| compound | symmetry | system | experimental value | theory | remark | result |
|---|---|---|---|---|---|---|
| La3Au4Sn2 | C2/m | - | - | PET-OMat-S (machine-learned potential) | - | bulk modulus 72 GPa |
| Si3Ge2Sn | Cm | (010) surface, 4.0 Å film, hydrogen-capped | - | r2SCAN | - | IP 5.1 eV |
| Ta5W4Al | P4/mmm | - | - | HSE12s | - | density of states within about 0.2 eV of the Fermi energy 0.457 states/eV per atom |
| Y2Mn2Ga2B | C2/m | - | - | HSE06 | - | cell volume per atom 17 Å³ per atom |
| CoPt9Cu2 | P4/mmm | V_Pt^{0} (site 3 of 4), 48-atom supercell, referenced to the pure elements | - | SevenNet-l3i5 (machine-learned potential) | - | defect formation enthalpy ΔHf 1.1 eV |
| ScHf4Zn5 | P4/mmm | - | - | PET-OMAD-S (machine-learned potential) | - | cell volume per atom 17 Å³ per atom |
| BaCuGe3 | Fmm2 | - | - | r2SCAN | - | bulk modulus 66 GPa |
| SnGe5Se5Te | P3m1 | neutral Te vacancy, 48-atom cell, from the pure elements | - | optPBE-vdW | doubtful: it includes the strain energy of another functional's geometry | defect formation enthalpy ΔHf 1.6 eV |
| LaCu2SnSb | P4/nmm | - | - | HSE06 | - | density of states within about 0.2 eV of the Fermi energy 0.084 states/eV per atom |
| AuAg2SiSe4 | I-42m | - | - | PET-MAD-S 1.6 (machine-learned potential) | - | bulk modulus 54 GPa |
| GeS | P3m1 | two-dimensional crystal, 3-layer | bulk GeS (Pnma): smallest direct gap = 1.7 eV (single crystal, 20 K, photoreflectance) | HSE06 | - | calculated lowest direct bandgap 1.612 eV |
| Hf3Zr3Fe8In2 | Cm | - | - | HSEsol | - | density of states within about 0.4 eV of the Fermi energy 0.397 states/eV per atom; excess enthalpy over a mechanical mixture of R-3m Hf3Fe4In and R-3m Zr3Fe4In -7.562 meV atom⁻¹ |
| InSb3S6 | Cmc21 | neutral Sb-on-In antisite, 40-atom cell | - | vdW-DF-C09 | - | calculated widest gap in the density of states around EF 0.895 eV; calculated occupied-unoccupied gap 0.895 eV |
| Mg2Pd4AuBi | R-3m | (11-20) surface, 11.3 Å film | - | PET-OMat-S (machine-learned potential) | - | surface energy σ 0.8 J/m² |
| KNaCdSnS4 | I-4 | - | - | sX-LDA | - | calculated lowest direct bandgap 2.576 eV; hole effective mass mh* harmonically averaged over directions 0.879 m0 |
| ZrTiN (010) | C2/m | t_film = 9.5 Å | - | r2SCAN | - | ⟨dNN⟩ 2.066 angstrom; extent of the slab's atomic coordinates along the surface normal 7.858 angstrom; min. internuclear distance 1.931 angstrom |